{"compound": "rhombohedral CaIn₂TiO₆", "space_group": "R3", "method": "rev-vdW-DF2", "calculated energy gap [eV]": 2.77}
{"compound": "Al4NP2As", "space_group": "Pm", "method": "BLYP", "calculated energy gap [eV]": 0.00}
{"compound": "tetragonal BeAg₂Br₄", "space_group": "I-42m", "method": "CAM-B3LYP", "calculated energy gap [eV]": 6.60}
{"compound": "monoclinic BiSI", "space_group": "P2₁/m", "system": "on the lattice of BiSBr", "method": "DD-RSH-CAM", "calculated energy gap [eV]": 2.13, "measured": "unstrained BiSI (Pnma): band gap = 1.5 eV (powder, room-temperature diffuse reflectance)"}
{"compound": "orthorhombic Zr₃SiO", "space_group": "Cmcm", "method": "rSCAN", "electronic density of states near the Fermi level (within about 0.2 eV) [states/eV per atom]": 0.326}
{"compound": "orthorhombic ScSi₂", "space_group": "Cmcm", "system": "on the lattice of ScGe2", "method": "DFT-PBEsol", "electronic density of states near the Fermi level (within about 0.2 eV) [states/eV per atom]": 0.396}
{"compound": "orthorhombic WCo₂", "space_group": "Immm", "method": "DFT-PBEsol", "unit-cell parameter a [Å]": 2.607, "lattice parameter b [Å]": 3.536, "c [Å]": 7.713, "crystallographic density D_x [g/cm³]": 14.09, "mean NN distance [Å]": 2.518}
{"compound": "SnBi4Se7", "space_group": "P-3m1", "method": "r²SCAN+rVV10", "ΔE_f [eV per atom]": -0.44}
{"compound": "orthorhombic Sn₂S₃Se", "space_group": "Ima2", "system": "-1% biaxial strain in the (001) plane", "method": "HISS", "calculated min. direct gap [eV]": 1.808}
{"compound": "monoclinic Cu₄Zr₂Se₃S₃", "space_group": "Cm", "system": "-1.5% biaxial strain in the (001) plane", "method": "DFT-r2SCAN", "strain energy [meV/atom]": 3.196, "⟨σ_∥⟩ (tension positive) [GPa]": -1.723}
{"compound": "V2CuRuNi2Ga2", "space_group": "C222", "method": "HISS", "remark": "doubtful: it relaxed to a cell whose proportions differ from the given one's by over 8%; without LO-TO splitting", "highest Γ-point phonon frequency [cm^-1]": 304}
{"compound": "tetragonal PbTiO₃", "method": "evGW0@r²SCAN", "calculated energy gap [eV]": 3.51}
{"compound": "cubic CaPbF₆", "space_group": "Fm-3m", "system": "at 8 GPa", "method": "DFT (LDA)", "calculated energy gap [eV]": 4.28}
{"compound": "IrO2", "space_group": "P42/mnm", "method": "revTPSS", "V/N [Å^3/atom]": 10.8, "measured": "volume = 10.68 Å³/atom (diffraction)"}
{"compound": "orthorhombic LaInS₂", "space_group": "Pmma", "method": "MACE-MPA-0 (machine-learned potential)", "V/N [Å^3/atom]": 26.2}
{"compound": "perite PbBiO₂Cl", "method": "DFT-r2SCAN", "remark": "without LO-TO splitting", "highest Γ-point phonon frequency [cm^-1]": 540}
{"compound": "Sn2CSi5", "space_group": "P-42m", "method": "TPSS", "electronic density of states near the Fermi level (within about 0.2 eV) [states/eV per atom]": 0.321}
{"compound": "rhombohedral Li₃MoO₃F₃", "space_group": "R3", "system": "+1% biaxial strain in the (0001) plane", "method": "PET-MAD-S 1.6+D3(BJ) (machine-learned potential)", "strain energy [meV/atom]": 0.956, "⟨σ_∥⟩ (tension positive) [GPa]": 1.473}
{"compound": "cubic NdPt₂", "space_group": "Fd-3m", "method": "DFT-PBEsol", "electronic density of states near the Fermi level (within about 0.4 eV) [states/eV per atom]": 2.375, "spin polarization around the Fermi energy [%]": 77.54, "largest on-site spin moment [Bohr magnetons]": 3.089}
{"compound": "Mo3RhPt2", "space_group": "P4/mmm", "system": "on the lattice of Ta3RhPt2", "method": "DFT-HSE06", "electronic density of states near the Fermi level (within about 0.2 eV) [states/eV per atom]": 0.663}
{"compound": "rhombohedral CaLaAsS", "space_group": "R3m", "method": "RPA@r²SCAN", "ΔE_f [eV per atom]": -1.97}
{"compound": "alpha-TeO₂", "space_group": "P4₁2₁2", "system": "-3% biaxial strain in the (110) plane, other dimensions held", "method": "DFT-PBEsol", "strain energy [meV/atom]": 13.89, "⟨σ_∥⟩ (tension positive) [GPa]": -5.751}
{"compound": "cubic LuNi₄Ga", "space_group": "F-43m", "method": "DFT-PBEsol", "ΔE_f [eV per atom]": -0.45}
{"compound": "Mg2CuInS4", "space_group": "I-42m", "method": "DFT-r2SCAN", "unit-cell parameter a [Å]": 5.609, "c [Å]": 11.16, "crystallographic density D_x [g/cm³]": 3.361, "mean NN distance [Å]": 2.379}
{"compound": "monoclinic Cs₂ScAlTe₄", "space_group": "C2", "method": "DFT-r2SCAN", "remark": "without LO-TO splitting", "highest Γ-point phonon frequency [cm^-1]": 339}
{"compound": "orthorhombic K₂CaH₃F", "space_group": "Immm", "method": "PBEsol+D4", "static ε_r": 14.2}
{"compound": "hexagonal Hf₅TiS₆", "space_group": "P-62m", "method": "PET-OMAD-S (machine-learned potential)", "V/N [Å^3/atom]": 16.3}
{"compound": "trigonal Ti₂NiAl₃", "space_group": "P3m1", "system": "on the lattice of Ti2AgAl3", "method": "DFT-PBEsol", "remark": "without LO-TO splitting", "highest Γ-point phonon frequency [cm^-1]": 274}
{"compound": "tetragonal AgCu₂Al", "space_group": "P4/mmm", "method": "PET-OMAD-S (machine-learned potential)", "second-order elastic constant C44 [GPa]": 81.14, "VRH Poisson's ratio": 0.360, "longitudinal wave speed c_L in a polycrystal [km/s]": 4.682, "isotropic aggregate V_S [km/s]": 2.191, "θ_D^el [K]": 308.9}
{"compound": "trigonal Fe₂Co₃Ge", "space_group": "P-3m1", "method": "optB88-vdW", "electronic density of states near the Fermi level (within about 0.2 eV) [states/eV per atom]": 0.993, "spin polarization around the Fermi energy [%]": -64.02, "largest on-site spin moment [Bohr magnetons]": 2.745}
{"compound": "Sr4ZnAu", "space_group": "P4/mmm", "method": "rev-vdW-DF2", "V/N [Å^3/atom]": 37.5}
{"compound": "antiperovskite Sr3SnO", "space_group": "Pm-3m", "method": "N12", "V/N [Å^3/atom]": 26.5}